Calculated properties

TiCl2 in P63/mmc, no. 194 / HSE06+D3 / computed minimum direct band gap 1.52 eV / density 3.34 g/cc / energy relative to the most stable decomposition products 82 meV atom⁻¹; vs lab value: TiCl2 (C6, P-3m1): density = 3.13 g/cm³
TiSnO3 in R3m, no. 160 / r2SCANh / computed minimum direct band gap 2.70 eV / computed fundamental gap including spin–orbit effects 2.50 eV / density 5.69 g/cc / energy relative to the most stable decomposition products 133 meV atom⁻¹; vs lab value: TiSnO3 (R-3): band gap = 1.82 eV (powder, diffuse reflectance)